compound  symmetry  case  measured  method  bulk modulus [GPa]
CrNb2TaW4  R-3m, rhombohedral  -  -  PBEsol  261
LiSe2Ti  P-3m1, trigonal  P = 4 GPa  -  PBEsol  78
Mo2Ti  Fd-3m, cubic  -  -  EAM (force field)  161
Pt4Zn3Al  I4/mmm  -  -  PBEsol  204
VRuFe2  P4/mmm  -  -  PET-OMat-S (machine-learned potential)  116
Pd3V  P63/mmc, hexagonal  -  Pd3V (I4/mmm): bulk modulus 180.3 GPa (ultrasonic sound velocities at 10 MHz)  r²SCAN  176
Al2NiRu4Ti  R-3m, rhombohedral  -  -  SevenNet-l3i5 (machine-learned potential)  233
CaCd  Pnma, orthorhombic  using the CaZn cell parameters  -  r²SCAN  53
YCdAsO  P4/nmm  on the lattice of YZnAsO  -  r²SCAN  116
GeIr2LaSi  I4mm, tetragonal  -  -  PBEsol  155
Co4Ge3Hf  I4/mmm, tetragonal  -  -  PET-OMat-S (machine-learned potential)  164
LiRbS2Zn  I-4m2, tetragonal  -  -  AM05  33
ordered PbS0.25Se0.5Te0.25  Cccm, orthorhombic  -  -  GFN1-xTB (tight binding)  99
Al3As2Ga3Sb4  P3m1, trigonal  -  -  PET-OMat-S (machine-learned potential)  51
FeNi9Ti2  P4/mmm, tetragonal  -  -  EAM (force field)  149
CdPbSe4Sn2  P-1, triclinic  -  -  PET-MAD-S 1.6 (machine-learned potential)  52
BaPdPt2O6  Cmmm  on the lattice of SrPdPt2O6  -  MACE-MPA-0 (machine-learned potential)  186
Cr3Te4  R-3, rhombohedral  using the Mo3Te4 cell parameters  Cr3Te4 (C2/m): bulk modulus 43 GPa (powder, synchrotron XRD in diamond anvil cell to 30 GPa)  PBEsol  18
Ti7W6  R-3m, rhombohedral  -  -  SevenNet-l3i5 (machine-learned potential)  164
TaNbW6  Cmmm  -  -  PBEsol  291
ordered Zr0.5Ti0.5PdSi  P-4m2, tetragonal  -  -  r²SCAN  153
NbRh2Zn  I4/mmm, tetragonal  -  -  PET-OMat-S (machine-learned potential)  203
Co2Fe2MnPd  P4mm, tetragonal  -  -  r²SCAN  172
lead monoxide  Fm-3m, cubic  using the BaO cell parameters  unstrained PbO (phase not stated): bulk modulus 23.1 GPa  optPBE-vdW  37
BaGe2O6Pb  Fm-3m, cubic  using the SrPbGe2O6 cell parameters  -  r²SCAN  223
Ca2ZnO3  Immm  -  -  r²SCAN  132
Y2ZnSi  P4/mmm  -  -  SevenNet-0 (machine-learned potential)  69
Ag5Pd4  Immm, orthorhombic  -  -  MACE-MPA-0 (machine-learned potential)  110
Ba2Pb4PdPt  Amm2, orthorhombic  -  -  MACE-MPA-0 (machine-learned potential)  36
CaNi2Pd2Al6  Amm2  -  -  PBEsol  119
In4NP3  P3m1, trigonal  -  -  PET-OMat-S (machine-learned potential)  65
Al5Pd2Pt  I4/mmm, tetragonal  -  -  HISS  157